First-principles data

At the PBEsol level, TiSi$_{5}$C$_{6}$ (space group P3m1) shows a V/N of 10.8 A^3/atom. According to r2SCAN, AgAuBr2 (space group P3m1) (at 2 GPa) (remark: doubtful: so small a gap may close between the k-points) has a calculated E$_{gap}$ of 0.03 eV. At the mBJ level, SnSiO4 (space group C2221) (+1% biaxial strain in the (001) plane) shows a calculated direct gap E$_{g}$,dir of 5.271 eV. According to MACE-MPA-0 (machine-learned potential), ZnBa$_{3}$P$_{2}$Te (space group P4/mmm) has a V/N of 37.0 A^3/atom. According to optB88-vdW, HfTiCN (space group P4/mmm) ((001) in-plane biaxial strain of +1.5%) has a density of states N(E) averaged over approximately E$_{F}$ ± 0.2 eV of 0.299 states/eV per atom, an average electron speed at the Fermi level of 6.536 10⁵ m/s, an elastic strain energy of 9.711 meV atom⁻¹ and an average in-plane normal stress (+ tensile, − compressive) of 9.021 GPa. According to PBEsol, fcc aluminium ((110) biaxial strain, ε$_{∥}$ = -3.6%, ε$_{⊥}$ = 0) has a density of states at the Fermi level of 0.371 states/eV per atom, an average electron speed at the Fermi level of 14.31 10⁵ m/s, an elastic strain energy of 26.75 meV atom⁻¹ and an average in-plane normal stress (+ tensile, − compressive) of -8.298 GPa. According to PBEsol, BaSrZr2O6 (space group P-6m2) has a V/N of 16.0 A^3/atom. According to LDA, InAgO (space group Cmme) has a density of states N(E) averaged over approximately E$_{F}$ ± 0.4 eV of 0.126 states/eV per atom. At the LDA level, Au$_{5}$Rb (space group P6/mmm) shows a calculated density of 14.40 g/cc, an average nearest-neighbor distance ⟨d$_{NN}$⟩ of 2.837 Å, a length of lattice vector a of 5.686 Å, a unit-cell parameter c of 4.408 Å and a mean Rb-site bond distance (CN = 18) of 3.493 Å. Experiment gives it a = 5.76, c = 4.448 Å (diffraction). According to r2SCAN, FeAg$_{5}$Ge$_{2}$O$_{8}$ (space group C2) has a highest spin magnetic moment among all atomic sites of 4.020 Bohr magnetons. According to PET-OMAD-S (machine-learned potential), ordered Ga$_{0.5}$Al$_{0.5}$P$_{0.5}$Sb$_{0.5}$ (space group Pmm2) (under +6.75% shear between [010] and [001]) has an elastic strain energy of 14.50 meV atom⁻¹ and a shearing stress of 2.805 GPa. According to PET-OMAD-S (machine-learned potential), Ni$_{2}$CoSi$_{6}$ (space group I4/mmm) ([100] axis strained uniaxially by -1%) has a V/N of 12.7 A^3/atom.